Calculated properties

| crystal | symmetry | system | functional | remark | result | lab value |
|---|---|---|---|---|---|---|
| TiNbH6 | Pm-3 | - | r²SCAN | - | net magnetization 0.00 μB/atom | - |
| α-BaZn2As2 | #62 | - | GGA-PBE | - | volume per atom 23.7 Å3/atom | volume 23.19 Å³/atom (diffraction) |
| zircon-type ScPO4 | I41/amd | - | HSE | - | net magnetization 0.00 μB/atom | - |
| NaMoReO6 | #129 | - | GGA-PBE | - | shear modulus 113 GPa; Young's modulus of elasticity 289 GPa | - |
| Cs5Ni4O9 | Immm | - | r²SCAN | the magnetic order is undecided | site magnetic moment (max.) 0.90 Bohr magnetons; saturation magnetization 0.14 T; spin polarization ratio at the Fermi energy (absolute value) 100 %; energy of the lowest non-ferromagnetic order relative to the ferromagnetic state 0.0 meV per magnetic atom | - |
| RbSnTaO5 | #11 | - | r²SCAN | - | ρ_calc 5.84 g/cm^3; signed distance to the hull of all other phases (positive above) 67 meV atom⁻¹; E_coh per atom 5.69 eV/atom | - |
| HgHfF6 | #174 | - | HSE | - | calculated direct band gap 5.83 eV | - |
| NaNi3O6 | #8 | - | r²SCAN+rVV10 | - | shear modulus 39 GPa; Young's modulus of elasticity 99 GPa | - |
| NiMnF6 | R-3 | transition: Curie | r²SCAN+U fit to orders | - | MFA Curie temperature from a fit to different magnetic orderings 63 K; Weiss temperature θ from a fit to spin-configuration energies 60 K; spin-wave bandwidth (total-energy mapping method) 27 meV; magnon stiffness by total-energy mapping analysis 26 meV Å² | Curie-Weiss temperature 44 K (LiSbF6 type) |
| Pd2TeO6 | #149 | transition: Néel | r²SCAN linear response | - | Curie-Weiss temperature from linear response -224 K; magnon bandwidth from linear-response theory 52 meV; spin-wave velocity (linear response) 36.0 km/s | - |
| Lu2MnS4 | #227 | - | GGA-PBE | - | ρ_calc 5.44 g/cm^3; signed distance to the hull of all other phases (positive above) 13 meV atom⁻¹; E_coh per atom 5.11 eV/atom | density 5.44 g/cm³ (spinel) |
| Cs3Cu3Sb2 | R-3m | - | HSEsol | - | volume per atom 33.9 Å3/atom | - |